First-principles data

| Crystal | Symmetry | Case | Method | Mean atomic volume [A^3/atom] | experiment |
|---|---|---|---|---|---|
| RbAg$_{2}$TlSe$_{2}$ | P$\bar{3}$m1 | - | PET-OMat-S (machine-learned potential) | 29.0 | - |
| C$_{6}$H$_{14}$N$_{4}$O$_{6}$ | P2$_{1}$/c | +1.5% biaxial strain in the (100) plane | r2SCAN+D3(BJ) | 8.5 | unstrained C6H14N4O6 (P21/c): volume = 9.43 Å³/atom (297 K, diffraction) |